First-principles data

- AlSb: rVV10 atomic volume 31 Å^3/atom; vs experimental value: volume = 28.86 Å³/atom (diffraction)
- CoPtSi4 [No. 166], (11-20) slab, 5.8 Å slab: GGA-PBEsol electron work function 5.0 eV
- In2O3 [Pbcn]: r²SCAN0 calculated widest gap in the density of states around EF 3.594 eV, calculated energy gap between occupied and unoccupied states 3.594 eV; vs experimental value: In2O3 (cubic, Ia-3): band gap = 2.6 eV (indirect, forbidden)
- Al4In2AsP5 [No. 156]: GGA-PBEsol hole eff. mass (directional harmonic avg.) 0.330 m₀, excess enthalpy over a mechanical mixture of P3m1 InAl2As3 and P3m1 InAl2P3 5.379 meV/atom
- Nb2PdO3S3 [No. 8], neutral oxygen self-interstitial, pure-element reservoirs, 27-atom supercell: DFT-LDA (remark: doubtful: it includes the strain energy of another functional's geometry) formation enthalpy -1.2 eV
- SnPdAg2 [No. 59], (100) slab, 9.4 Å slab: r²SCAN ⟨dNN⟩ 2.783 Å, height difference between the highest and lowest nuclei in the film 7.388 Å, separation of the closest pair of atoms 2.663 Å
- ordered Si2.5Ge0.5N4 [No. 6], neutral missing nitrogen atom (site 6 of 8), cell size N_atoms = 28: GGA-PBE average outward breathing displacement of the defect's nearest neighbours -0.103 Å, maximum host-atom displacement 0.215 Å
- ordered Mg0.5Zn0.5O [No. 160], (11-20) slab, 4.9 Å slab: GGA-PBE electron affinity (EA) 3.5 eV
- γ-Y2Si2O7, (010) slab, 5.4 Å slab: HSE06@PBE valence band maximum below the vacuum level 7.4 eV
- NbTaTiC3 [No. 156], (11-20) slab, 7.7 Å slab: GGA-PBE (remark: doubtful: it includes the strain energy of another functional's geometry) γ_surf 3.4 J/m2
- Ga2Ge2O7 [No. 15], (001) slab, 13.9 Å slab: GGA-PBE ⟨dNN⟩ 1.779 Å, height difference between the highest and lowest nuclei in the film 12.51 Å, separation of the closest pair of atoms 1.730 Å
- Os5Co [No. 155]: GGA-PBEsol product of resistivity and electron mean free path along the c direction 4.985 10⁻¹⁶ Ω m², alloy formation energy referenced to the P63/mmc phases of osmium and cobalt 53.69 meV/atom